Computed values

[DFT-PBEsol] t-ZrO2, +1.2% isotropic strain within the (001) plane: lattice constant a = 3.630 Å, lattice constant c = 5.152 Å, density = 6.029 g/cm³, mean distance to the nearest neighbour = 2.088 Å, shortest distance from Zr to its first shell of neighbours = 2.088 Å, longest distance from Zr to its first shell of neighbours = 2.088 Å [expt.: unstrained ZrO2 (tetragonal, P42/nmc): a = 5.11 Å (face-centred fluorite-type cell), density 6.1 g/cm³ (high-temperature form)]
[DFT-PBEsol] K2WO4 (C2/m): lattice constant a = 12.32 Å, lattice constant b = 6.101 Å, lattice constant c = 7.519 Å, density = 4.262 g/cm³, mean distance to the nearest neighbour = 2.034 Å, β of the conventional cell = 116.0 ° [expt.: a = 12.39, b = 6.105, c = 7.56 Å (crystal structure determination, on the paper's own axes), density 4.208 g/cm³ (monoclinic)]